[DD-RSH-CAM+SOC] La1 Na1 O1 Te1 in P4/nmm: theoretical Eg^dir = 3.385 eV
[HSE06 hybrid DFT] Ca1 Ga2 O7 Sb2 in R32: volume per atom = 16.0 Å3/atom
[AM05] O3 Ru1 Sr1 in I4/mcm: density of states N(E) averaged over approximately EF ± 0.2 eV = 0.551 states/eV per atom, electron spin polarization in an energy window around EF = -14.01 %, highest spin moment of any atom = 1.095 μ_B [experiment: O3 Ru1 Sr1 (Pnma): ordered moment = 1.4 μB (for Ru, at a low temperature, by neutron diffraction, on a powder)]
[DFT (PBEsol)] Ag2 I4 Te1 in I4/m, ε_biax = +1.6% in the (100) plane: lowest ω_opt(Γ) (< 0 if imaginary) = 32.99 1/cm
[BEEF-vdW] Cu1 Sn1 in P2₁/m: formation energy from the elements = 0.04 eV atom⁻¹
[PET-OMAD-S (machine-learned potential)] beta-Y₂Si₂O₇, ε_biax = -0.75% in the (100) plane: volume per atom = 12.8 Å3/atom [experiment: unstrained Y2Si2O7 (C2/m): volume = 12.92 Å³/atom (280 K, diffraction)]
[DFT (PBEsol)] Ag3In in P63/mmc: ρab (phonon-limited, 300 K) = 6.354 μΩ cm, phonon resistivity ρph parallel to c at room temperature = 4.885 μΩ cm, total EPC strength λ = 0.299, electron mean free path at room temperature = 17.73 nm
[HSEsol] TiMoVCrC2 in P4mm: lowest ω_opt(Γ) (< 0 if imaginary) = 168.7 1/cm